DFT results

We ran DFT (r2SCAN) on double perovskite Ca2MnReO6 (P21/c) and found that its density ρ is 5.92 g/cm3 and its cohesive energy (E_coh) is 5.70 eV per atom.
We ran r2SCAN+rVV10 on TlRe3Te4Cl2 (P-1) and found that its ΔHf is -0.5 eV per atom.
We ran hybrid DFT (HSE06) on chalcopyrite silver aluminum telluride and found that its ΔHf is -0.5 eV per atom.
When tetragonal As1 Na2 P1 Zn2 (P4mm) is calculated with r2SCANh, the ΔHf is -0.6 eV per atom.
When orthorhombic sodium gallium hydride (NaGaH4) (Cmcm) is calculated with DFT (r2SCAN), the rigidity modulus is 8.8 GPa and the Young's modulus of elasticity is 22 GPa.
When tetragonal F3 Li1 V1 (I4122) is calculated with DFT (r2SCAN), the magnetic moment is 0.0 μ_B/atom.
When TlAg5Se3 (P4/nbm) is calculated with DFT (r2SCAN), the cell volume per atom is 22 Å³ per atom.
We ran r2SCAN+U on triclinic Li4 O7 V2 (P1) and found that its density ρ is 2.66 g/cm3 and its decomposition energy ΔEd (compound minus competing phases) is 30 meV atom⁻¹.
When LiMg2AlF8 (Cmm2) is calculated with QSGW with the vertex, the bandgap Eg (QSGW + vertex) is 14.28 eV and the minimum direct band gap from QSGW with vertex corrections is 14.28 eV.
When orthorhombic Ca1 Cs2 F5 Rb1 (Pmm2) is calculated with the learned potential PET-MAD, at its own relaxed structure and not DFT's, the volume V after geometry optimisation with a machine-learned force field is 22.35 Å³ per atom, the MLIP formation energy (MLIP-relaxed structures) is -3.350 eV per atom and the machine-learned force field energy above the hull of competing phases at MLFF-optimised geometries is 23 meV atom⁻¹.
We ran DFT-PBE on tetragonal Mn1 Ru4 Si3 (P4/mmm) and found that its maximum atomic magnetic moment μ_max is 3.17 μB, its saturation magnetisation μ_0M_s is 0.00 T, its Fermi-level spin polarization magnitude is 0.0 % and its E(lowest non-FM order) − E(FM) is -107 meV per magnetic atom.
We ran DFT-PBE on monoclinic nickel tungstate (NiWO4) (P2/c) and found that its ΔHf is -1.7 eV per atom. Experimentally, it has a formation enthalpy of -1127 kJ/mol.
We ran PBEsol, fully quasi-harmonic on rhombohedral Cs4 F5 K1 (R-3m) and found that its direction-averaged CLTE (PBEsol, full QHA, T = 300 K) is 62.4 10⁻⁶/K.
We ran r2SCAN+rVV10 on monoclinic Al1 Cl7 Cr2 Se1 (Cm) and found that its maximum atomic magnetic moment μ_max is 2.76 μB, its saturation magnetisation μ_0M_s is 0.00 T and its E(lowest non-FM order) − E(FM) is -3 meV per magnetic atom.
When rhombohedral Co2 H3 O9 P3 Pb1 (R3m) is calculated with r2SCAN+U, the magnetic moment is 0.0 μ_B/atom.
We ran hybrid DFT (HSE06) on rhombohedral lutetium oxyiodide (LuOI) (R-3m) and found that its theoretical band-gap energy is 3.0 eV.